DFT results

β-trigermanium tetranitride [P6<sub>3</sub>/m, no. 176], -2.25% strain along the [1-100] axis, no transverse cell relaxation
functional: HSE06@PBE
theoretical smallest direct gap: 3.899 eV

Co<sub>2</sub>Ni<sub>2</sub>SiGe<sub>3</sub> [Pm, no. 6], (001) biaxial strain, ε = +1.6%
functional: AM05
density of states within about 0.2 eV of the Fermi energy: 0.396 states/eV per atom

CaMg<sub>2</sub>Bi<sub>2</sub> [P-3m1, no. 164]
functional: r2SCAN
harmonic mean of the directional hole effective masses: 0.149 m_e
shear modulus (VRH average): 25.57 GPa
modulus of elasticity (Hill average): 62.78 GPa
elastic modulus C<sub>11</sub>: 74.93 GPa
elastic modulus C<sub>12</sub>: 25.22 GPa
measured: hole mass = 0.46 m_e (single crystal, density-of-states mass from room-temperature Seebeck and Hall data)

Lu<sub>2</sub>Ge<sub>2</sub>O<sub>5</sub> [P-3m1, no. 164], P = 3 GPa
functional: PBE
remark: doubtful
harmonic mean of the directional hole effective masses: 1.563 m_e

3R-MoS2 [R3m], at 2 GPa
functional: PBE
theoretical band gap E<sub>g</sub>: 0.6 eV

B1 hafnium(IV) carbide, (001) biaxial strain, ε = -2%
functional: PET-OMat-S (machine-learned potential)
atomic volume: 12 Å3/atom

Zn<sub>2</sub>Cd<sub>3</sub>S<sub>4</sub>Te [I-4m2, no. 119]
functional: PBEsol
harmonic mean of the directional hole effective masses: 0.480 m_e
shear modulus (VRH average): 18.79 GPa
modulus of elasticity (Hill average): 51.19 GPa
elastic modulus C<sub>11</sub>: 97.15 GPa
elastic modulus C<sub>12</sub>: 35.24 GPa

W<sub>4</sub>Mo<sub>3</sub> [Fmm2, no. 42], under uniaxial strain of +1% in the [010] direction
functional: EAM (force field)
atomic volume: 16 Å3/atom

BiSbSeTe2, sheet
functional: PBE
E<sub>vac</sub> − E<sub>CBM</sub>: 4.5 eV

RhCo<sub>3</sub> [Cmmm, no. 65], +3% shear deformation between [001] and [010]
functional: MACE-MPA-0 (machine-learned potential)
E<sub>strained</sub> − E<sub>unstrained</sub>: 4.690 meV atom⁻¹
shearing stress: 4.168 GPa

InGa<sub>2</sub>AlO<sub>6</sub> [R3, no. 146]
functional: PBE
remark: doubtful
harmonic mean of the directional hole effective masses: 1.615 m_e

chromic arsenate [Cmcm, no. 63]
functional: PET-OMat-S+D3(BJ) (machine-learned potential)
remark: not the ground state
shear modulus (VRH average): 64.54 GPa
modulus of elasticity (Hill average): 161.0 GPa
Poisson's ratio ν<sub>H</sub> in the Hill approximation: 0.247
v<sub>L</sub> (polycrystal): 6.458 km/s
aggregate shear-wave velocity V<sub>S</sub>: 3.742 km/s
Debye temperature Θ<sub>D</sub> from the average sound velocity: 548.4 K